Compound  Space group  measured  Functional  Remark  Cell volume per atom [Å3/atom]
Nb6InPb  Pm-3  -  rev-vdW-DF2  -  19.2
Pb4SnTe5  C2/m, no. 12  -  MACE-MPA-0 (machine-learned potential)  -  34.9
NbMoS2Se2  Pm, no. 6  -  rev-vdW-DF2  -  20.1
Sr2ZrTiO6  P4/mmm  -  MACE-MPA-0 (machine-learned potential)  -  13.5
SnSi  I-4m2  -  GFN1-xTB (tight binding)  -  18.9
zinc-blende SiGe  F-43m  -  PET-OMat-S (machine-learned potential)  -  22.0
AuCd-type MoPt  -  -  LDA  -  14.7
brookite (TiO2)  -  volume = 10.72 Å³/atom (diffraction)  PET-OMAD-S (machine-learned potential)  -  10.6
Fe3Ni2  Fmmm, no. 69  -  EAM (force field)  -  11.3
Fe2PdPt5  Fmmm, no. 69  -  SevenNet-l3i5 (machine-learned potential)  -  14.8
B1 TaC  -  volume = 11.04 Å³/atom (diffraction)  PET-OMat-S (machine-learned potential)  -  11.2
TiVO4  Pmn2_1, no. 31  -  PET-OMat-S (machine-learned potential)  -  16.8
W2MoGe2Si4  Fmm2  -  PBEsol  -  13.9
Tl3AsSe4  I-43m, no. 217  -  PBE  -  32.0
In3AlGa2Se6  Cm, no. 8  -  PBEsol+D3(BJ)  doubtful: it relaxed to a cell whose proportions differ from the given one's by over 8%  22.6
ordered VAs0.5P0.5  Amm2, no. 38  -  PBEsol  -  13.9
alpha-Bi  -  volume = 35.38 Å³/atom (diffraction)  PBE  -  37.4
4H-Si  -  Si (Fd-3m): volume = 20.02 Å³/atom (diffraction)  MACE-MPA-0 (machine-learned potential)  -  20.5
Nb2CN  P4/mmm, no. 123  -  PBE  -  11.0
PdSeO3  P21/m  volume = 15.14 Å³/atom (193 K, diffraction)  rev-vdW-DF2  -  15.1
O3-KCrS2  -  volume = 19.99 Å³/atom (diffraction)  PBEsol  -  19.6
ordered Mg0.25Zn0.75O  Cm, no. 8  -  r2SCAN  -  11.9
Zr3ScN4  Pm-3m, no. 221  -  PBE  -  11.9
VPdNi2Ge2  P4mm, no. 99  -  PBEsol  -  13.1
Cd6S3Te2Se  P31m  -  Stillinger-Weber (force field)  -  28.1
FePtSi2  P21  -  PBEsol  -  12.3
In2BAlN4  I-4, no. 82  -  PET-MAD-S 1.6+D3(BJ) (machine-learned potential)  -  11.0
CsRbPdCl6  F-43m, no. 216  -  LDA  -  25.3
Ba2TiSnO6  P4/mmm, no. 123  -  rigid-ion Morse (force field)  -  13.4
AuIn  P4/mmm, no. 123  -  PET-OMAD-S (machine-learned potential)  -  19.9
Ga3Al2PSb4  Cm, no. 8  -  PBE  -  28.0
alpha-Na3PS4  -  volume = 21.44 Å³/atom (300 K, diffraction)  revTPSS  -  21.5